Calculated properties

1. rhombohedral Al4 As2 P1 Sb1 (R3m, No. 160), under uniaxial strain of +3% in the [0001] direction: hybrid DFT (HSE06) computed smallest direct gap 1.224 eV
2. cubic Co2 Fe1 Si1 (Fm3̄m, No. 225), under biaxial strain of +2.25% in the (001) plane: hybrid DFT (HSE06) volume 11.3 Å³ per atom
3. monoclinic O6 Sb1 Sr2 Y1 (C2/m, No. 12): DFT (PBEsol) bulk modulus 143 GPa
4. La4Zn4As3P (Imm2): DFT-LDA (remark: doubtful: it includes the strain energy of another functional's geometry) energy of mixing from LaZnAs and LaZnP in the P63/mmc structure 3.371 meV/atom
5. orthorhombic Ge1 V5 (Cmmm, No. 65): revTPSS density of states within about 0.4 eV of the Fermi level 1.000 states/eV per atom
6. triclinic Au2 Ba1 O3 Se1 Si1 (P1, No. 1): DFT (r2SCAN) formation energy -1.62 eV per atom
7. ZrPd2Sn (P63/mmc): GAM volume 19.2 Å³ per atom
8. monoclinic Se2 Sn7 Te5 (C2/m, No. 12), sheared by +4.5% between the [100] and [010] axes: PET-OMAD-S (machine-learned potential) energy relative to the unstrained cell 9.423 meV/atom, shear stress 2.258 GPa
9. cubic Mo3 Ti5 (Im3̄m, No. 229): MACE-MPA-0 (machine-learned potential) longitudinal speed of sound in a polycrystal 4.130 km/s, transverse speed of sound in a polycrystal 1.095 km/s, elastic Debye temperature 147.5 K
10. trigonal Ag2 Na1 Rb1 Se2 (P3̄m1, No. 164): hybrid DFT (HSE06) computed band gap 0.95 eV
11. hexagonal Al1 H1 P1 Rb1 (P6₃mc, No. 186), under biaxial strain of -3% in the (0001) plane: hybrid DFT (HSE06) volume 20.9 Å³ per atom
12. orthorhombic Cu3 Nb1 Ru3 Ta2 Ti3 (Cmm2, No. 35): DFT (PBEsol) bulk modulus 207 GPa
13. tetragonal Ag2 Cu2 Ti3 Zr1 (I4mm, No. 107): DFT (PBEsol) formation energy -0.09 eV per atom
14. orthorhombic Nb1 Pd1 W1 Zr1 (Immm, No. 71): HSEsol computed band gap 0.00 eV
15. wolframite-type zinc molybdate, under biaxial strain of -1.5% in the (100) plane: PET-OMat-S (machine-learned potential) volume 11.1 Å³ per atom [measured: unstrained ZnMoO4 (P-1): volume = 14.27 Å³/atom (diffraction)]
16. trigonal Ba1 O1 Te1 Zn1 (P3m1, No. 156): hybrid DFT (HSE06) volume 25.8 Å³ per atom
17. triclinic Hg1 Mg2 Se1 Te2 (P1, No. 1): GW (G0W0 from HSE06) computed band gap 2.28 eV
18. triclinic Mo10 Ta1 Ti1 (P1̄, No. 2): DFT (PBEsol) longitudinal speed of sound in a polycrystal 6.260 km/s, transverse speed of sound in a polycrystal 3.318 km/s, elastic Debye temperature 443.1 K
19. trigonal Cs1 H6 In1 Ru1 (P312, No. 149): DFT (r2SCAN) (remark: without LO-TO splitting) highest zone-center phonon frequency 1939 cm⁻¹
20. rhombohedral In2 Ni3 Sn1 (R32, No. 155): SevenNet-l3i5 (machine-learned potential) shear modulus (Hill average) 22.98 GPa, Young's modulus (Hill average) 64.31 GPa, highest zone-centre vibration of the computed cell 228.5 cm⁻¹, energy of mixing from NiSn and NiIn in the P63/mmc structure -5.502 meV/atom, Poisson's ratio (Hill average) 0.399, longitudinal speed of sound in a polycrystal 4.080 km/s
21. SrHfF6 (Fm-3m), started as Fm-3m: rev-vdW-DF2 formation energy -3.96 eV per atom
22. HfAl5 (Cmmm): DFT (PBEsol) (remark: without LO-TO splitting) highest zone-center phonon frequency 323 cm⁻¹
23. trigonal Nb1 V1 W1 (P3̄m1, No. 164), sheared by +5.4% between the [0001] and [11̄00] axes: DFT-LDA density of states within about 0.2 eV of the Fermi level 1.075 states/eV per atom, energy relative to the unstrained cell 9.792 meV/atom, shear stress 4.223 GPa
24. tetragonal Ga1 Ir2 Si1 Sr2 (P4mm, No. 99), in the Sr₂Ir₂GaGe lattice: DFT (r2SCAN) resistivity at 300 K 33.4 μΩ cm
25. tetragonal Be1 Ca3 N2 O1 (P4/mmm, No. 123): MACE-MPA-0+D3(BJ) (machine-learned potential) shear modulus (Hill average) 57.68 GPa, Young's modulus (Hill average) 145.6 GPa, elastic constant C11 195.7 GPa, elastic constant C12 54.35 GPa, elastic constant C13 45.62 GPa, elastic constant C33 235.9 GPa
26. GaInAsSb (P3m1), +1.5% biaxial strain in the (11-20) plane, other dimensions held: DFT (r2SCAN) lowest optical phonon at the zone centre (negative if imaginary) 28.04 cm⁻¹
27. tetragonal Ag2 Ca4 Co1 Cu1 N2 (I4/mmm, No. 139): DFT (r2SCAN) net magnetic moment 0.15 μB per atom
28. K2CdGeCl6 (R3): DFT (r2SCAN) (remark: without LO-TO splitting) highest zone-center phonon frequency 268 cm⁻¹
29. tetragonal Al1 In6 Sb7 (I4̄m2, No. 119): DFT (r2SCAN) computed smallest direct gap 0.265 eV
30. orthorhombic Fe1 Mn2 Pd1 (Pmm2, No. 25), at 4 GPa: hybrid DFT (HSE06) (remark: doubtful: the cells may be in different spin or electronic states, so their differences needn't come from the stated change) volume 14.9 Å³ per atom
31. monoclinic Hg1 In2 Se2 Te2 (C2, No. 5): DD-r2SCANH computed band gap 1.37 eV
32. orthorhombic Cu1 Ni3 Rh2 (Cmmm, No. 65): DFT-LDA net magnetic moment 0.16 μB per atom